First-principles data

Tl2HgSe2 (C2/m) / HSE / computed smallest direct band-gap energy E_g,dir 1.25 eV
NaNbO3 (R3c) / HSE / computed smallest direct band-gap energy E_g,dir 4.29 eV; vs experimental value: NaNbO3 (Pbcm): smallest direct gap 4.45 eV (295 K, spectroscopic ellipsometry)
cubic barium bismuthate (#225) / r2SCANh / computed smallest direct band-gap energy E_g,dir 1.92 eV / crystal density 7.91 g/cm3 / decomposition energy ΔE_d (compound minus competing phases) 20 meV atom⁻¹; vs experimental value: BaBiO3 (orthorhombic): density 7.88 g/cm³
BaBiCuS3 (Cmcm) / HSE / computed smallest direct band-gap energy E_g,dir 2.26 eV
CuRhF₆ (#148) / HSE / computed smallest direct band-gap energy E_g,dir 1.44 eV / crystal density 5.00 g/cm3
cesium fluoroborate (#85) / HSE / computed smallest direct band-gap energy E_g,dir 9.98 eV / crystal density 3.43 g/cm3 / decomposition energy ΔE_d (compound minus competing phases) 17 meV atom⁻¹; vs experimental value: CsBF4 (barite type, Pnma): density 3.305 g/cm³
Si2(CN2)N2 (P42/m) / HSE / computed smallest direct band-gap energy E_g,dir 5.57 eV
LiCoGeO₄ (#74) / r2SCAN+U / computed smallest direct band-gap energy E_g,dir 3.28 eV
KSc(SO₄)₂ (#5) / PBE0 / computed smallest direct band-gap energy E_g,dir 7.63 eV / crystal density 2.30 g/cm3 / decomposition energy ΔE_d (compound minus competing phases) 82 meV atom⁻¹; vs experimental value: KSc(SO4)2 (monoclinic, KFe(SO4)2 type, C2/m): density 2.49 g/cm³ (directly measured density)
CsRb₂Au₃Bi₂ (#194) / HSE / computed smallest direct band-gap energy E_g,dir 1.18 eV
Li2C2O4 (C2/m) / HSE / computed smallest direct band-gap energy E_g,dir 4.85 eV
Cs₂BeMn₂Se₄ (#132) / r2SCAN+rVV10 / computed smallest direct band-gap energy E_g,dir 2.50 eV
Lu2NbO5(OH) (P1) / HSE / computed smallest direct band-gap energy E_g,dir 5.05 eV
potassium manganate(VII) (#88) / r²SCAN / computed smallest direct band-gap energy E_g,dir 2.18 eV
SrZrN₂ (#122) / HSE / computed smallest direct band-gap energy E_g,dir 3.40 eV
Si₅O₈Br₄ (#82) / HSE / computed smallest direct band-gap energy E_g,dir 6.54 eV